First-principles data

beta-GaAlO3, +3.6% equibiaxial strain in (010); PBE; volume per atom: 11.0 Å^3/atom
galena (PbS) (Fm-3m); AM05; volume per atom: 26.0 Å^3/atom [expt.: volume = 25.98 Å³/atom (200 K, diffraction)]
Fe3Co2Mn (P4/mmm), -1% equibiaxial strain in (001); PET-OMat-S (machine-learned potential); volume per atom: 11.3 Å^3/atom
potassium niobate (KNbO3) (R-3); PBEsol; volume per atom: 15.0 Å^3/atom [expt.: KNbO3 (P4mm): volume = 12.98 Å³/atom (diffraction)]
alpha-cristobalite aluminum phosphate; MACE-MPA-0 (machine-learned potential); volume per atom: 16.0 Å^3/atom [expt.: AlPO4 (P3121): volume = 12.86 Å³/atom (diffraction)]
Sc8InGaAl2N12 (P-1); PBE; volume per atom: 11.0 Å^3/atom
Ti2Fe4GeC (R-3m); PET-OMat-S (machine-learned potential); volume per atom: 11.0 Å^3/atom
scandium fluoride (ScF3) (P-3m1); PBEsol (remark: doubtful); volume per atom: 11.9 Å^3/atom [expt.: ScF3 (Pm-3m): volume = 16.15 Å³/atom (300 K, diffraction)]
Lu2Ni12P7 (P-6), +4.5% equibiaxial strain in (0001); PET-OMAD-S (machine-learned potential); volume per atom: 12.3 Å^3/atom
ZrPt2NiGe4 (Pm); PBE; volume per atom: 17.3 Å^3/atom
ZrGeO4 (Cmmm); PET-OMAD-S (machine-learned potential); volume per atom: 11.1 Å^3/atom [expt.: ZrGeO4 (I41/a): volume = 10.41 Å³/atom (diffraction)]
CuPt-ordered InGaAs2 (R3m); PBE; volume per atom: 26.7 Å^3/atom
Al5GaP6 (P31m), -1.6% biaxial strain in the (0001) plane; PET-MAD-S 1.6 (machine-learned potential); volume per atom: 20.0 Å^3/atom
BiSb3Te6 (Cm), +2.4% equibiaxial strain in (100); MACE-MPA-0+D3(BJ) (machine-learned potential); volume per atom: 32.6 Å^3/atom
wurtzite GaN (P63mc); PBEsol; volume per atom: 11.4 Å^3/atom [expt.: volume = 11.52 Å³/atom (diffraction)]
HfTiTa2Si8 (Pm), -2.4% biaxial strain in the (001) plane; r2SCAN; volume per atom: 14.6 Å^3/atom
TiV2NbO8 (Cmmm); MACE-MPA-0 (machine-learned potential); volume per atom: 11.1 Å^3/atom
silica (SiO2) (P6222), +2% equibiaxial strain in (10-10); SCAN; volume per atom: 13.9 Å^3/atom [expt.: unstrained SiO2 (P6222): volume = 13.23 Å³/atom (diffraction)]
ScInAl2N4 (I-4), ε_[001] = -2.4%, uniaxial; PBEsol; volume per atom: 12.4 Å^3/atom
NaMoO3 (Pm-3m); CHGNet 0.3.0 (machine-learned potential); volume per atom: 12.3 Å^3/atom
titanium monoselenide (TiSe) (P63/mmc); PBEsol; volume per atom: 16.5 Å^3/atom [expt.: volume = 17.06 Å³/atom (diffraction)]
Ga3AlAs4 (R3m), ε_[1-100] = -1%, uniaxial; PBEsol; volume per atom: 22.6 Å^3/atom
WP2 (Cmc21), +1.2% uniaxial strain along [100]; PET-OMAD-S (machine-learned potential); volume per atom: 14.6 Å^3/atom [expt.: unstrained WP2 (Cmc21): volume = 14.64 Å³/atom (diffraction)]
bixbyite-type vanadium sesquioxide; PBEsol; volume per atom: 10.0 Å^3/atom [expt.: V2O3 (R-3c): volume = 9.91 Å³/atom (diffraction)]
Hg5Se4Te (I-4m2); MACE-MPA-0 (machine-learned potential); volume per atom: 32.3 Å^3/atom
HAlO2 (Pa-3), started as P213; PBE; volume per atom: 7.0 Å^3/atom [expt.: HAlO2 (Pnma): volume = 7.38 Å³/atom (diffraction)]
Co2Ni2GeSi3 (Pm), -3% equibiaxial strain in (100); PBEsol; volume per atom: 11.6 Å^3/atom
HfZr3S8 (Cmmm); SevenNet-0 (machine-learned potential); volume per atom: 20.4 Å^3/atom
PbSiC2 (P3m1), P3m1 configuration, 12% heteroatomic pairs; LDA; volume per atom: 13.4 Å^3/atom
Ge2Y2Te5 (P-3m1); rVV10; volume per atom: 32.2 Å^3/atom
Ga4B3P7 (Cm); LDA; volume per atom: 15.9 Å^3/atom
Ta5NbC3 (Cm), -3% equibiaxial strain in (100); r2SCAN; volume per atom: 13.3 Å^3/atom